VMo2B2 (No. 127) / r²SCAN / magnetic moment 0.0 μ_B/atom
Li3NdAs2 (No. 164) / r²SCAN / cell volume per atom 19 Å^3/atom
Pr4Mn3GeO12 (No. 2) / r2SCAN+U (remark: 4f moments left out) / magnetic moment 0.7 μ_B/atom
ordered Au3I0.5Br1.5 (No. 63) / r²SCAN / magnetic moment 0.0 μ_B/atom
Ba2CaMoO6 (No. 87) / r²SCAN / D_calc 5.70 g/cm^3 / ΔE vs. competing phases -48 meV atom⁻¹ / atomization energy per atom 5.83 eV/atom
BaHgS2 (No. 26) / PBE / cell volume per atom 29 Å^3/atom; vs experimental value: volume = 27.86 Å³/atom (296 K, diffraction)
lithium manganate(V) (Li3MnO4) (No. 31) / r²SCAN / cell volume per atom 10 Å^3/atom
lanthanum titanium oxynitride (LaTiO2N) (No. 74) / HSE06 / magnetic moment 0.0 μ_B/atom